Compound; Symmetry; System; Theory; Result; experiment
wurtzite SiGe; -; uniaxially strained by -4.5% along [11-20], zero transverse strain; vdW-DF-C09; "E_strained − E_unstrained 23.73 meV atom⁻¹; stress along the uniaxial loading direction (positive for tension) -8.027 GPa"; -
cubic CaF2; Fm-3m, no. 225; -; DFT (r2SCAN); calculated bandgap 7.72 eV; band gap = 12.0 eV
BiCuSeO; P4/nmm; -; hybrid DFT (HSE06); calculated E_g^dir 1.387 eV; -
orthorhombic SnGe2O6; C222, no. 21; -; DFT (LDA); electron band mass 0.40 m_e; -